r2SCAN predicts that ScMoO2 (P2/c) has a magnetic moment of 0.00 μB/atom.
r2SCAN gives Ba3H4 (P6_3/mcm) (remark: the magnetic order is undecided) a largest atomic moment of 0.06 μB, a magnetisation of 0.11 T and a size of the spin polarisation at Fermi level of 50 %.
r2SCAN+rVV10 predicts that Ba2Sb2Te3 (R-3m) has a formation energy of -1.11 eV/atom.
Experimentally, Mn2CoGa (F-43m) has a saturation moment per atom of 0.495 μB (polycrystal, 5 K, SQUID). r2SCAN predicts that Mn2CoGa (Imm2) has a largest atomic moment of 3.54 μB, a magnetisation of 0.00 T and a size of the spin polarisation at Fermi level of 0.00 %.
r2SCAN gives Ca3Fe2B4C4As2 (C2) a largest atomic moment of 2.92 μB, a magnetisation of 0.00 T, a size of the spin polarisation at Fermi level of 0.00 % and a lead of parallel spins over the best other order of -201 meV per magnetic atom.
r2SCAN+rVV10 predicts that SnMoN (Pmc21) has a volume of 15.4 Å³/atom.
r2SCAN+U gives PbNi2HfO6 (R3) a bulk modulus of 172 GPa.
Experiment gives SbSI (Pnma) a volume of 29.73 Å³/atom (diffraction). r2SCAN gives SbSI (Pnma) a volume of 31.9 Å³/atom.